1. Tl2U2O7 (C2/m): DFT (r2SCAN) volume 18.2 Å³/atom
2. Rb2SF6 (P-3m1): DFT (r2SCAN) volume 15.9 Å³/atom
3. UB (C2/m): DFT (r2SCAN) volume 13.2 Å³/atom
4. FeTaCl7 (P42/mmc): r2SCAN+rVV10 volume 26.1 Å³/atom
5. SnMnAg2Se4 (I-42m): DFT-PBE volume 27.5 Å³/atom
6. ordered Rb0.5Li0.5SbO3 (P63/mcm): r2SCAN+rVV10 volume 15.7 Å³/atom
7. TiRb2Se3 (Cmcm): DFT-PBE volume 33.3 Å³/atom
8. Pb3S2Br2 (R-3m): r2SCAN+rVV10 volume 29.8 Å³/atom
9. Ru4Cs3P5 (C2/m): DFT (r2SCAN) volume 24.6 Å³/atom
10. SnPtS (Pca21): DFT-PBE volume 19.9 Å³/atom
11. Mn2NiLi2O6 (C2/m): DFT (r2SCAN) volume 9.3 Å³/atom; vs experiment: Mn2NiLi2O6 (Cmce): volume = 9.74 Å³/atom (diffraction)
12. 4H-MnSrO3: hybrid DFT (HSE06) volume 11.6 Å³/atom; vs experiment: volume = 11.64 Å³/atom (diffraction)